Computed values

Q: What does r2SCAN+rVV10 give for Ag₂Ga₆Ti₃Zn [P4/mmm, No. 123]?
A: The magnetic moment is 0.00 μ_B/atom.

Task: estimate the r2SCAN result for O₅V₂ [P4₁22, No. 91].
Answer: EST (electron) 0.14 eV and depth of the electron polaron state below the conduction band minimum 0.61 eV

Q: What does DD-RSH-CAM with spin-orbit coupling give for tetrarooseveltite (AsBiO₄)?
A: The offset of the lowest direct gap above the band gap calculated with DD-RSH-CAM is 0.16 eV.

Q: What does HSE06 give for B₂Ba₃O₁₂Ti₃ [P-62m, No. 189]?
A: The volume per atom is 12.7 Å^3/atom.
Experiment gives it a volume of 13.03 Å³/atom (diffraction).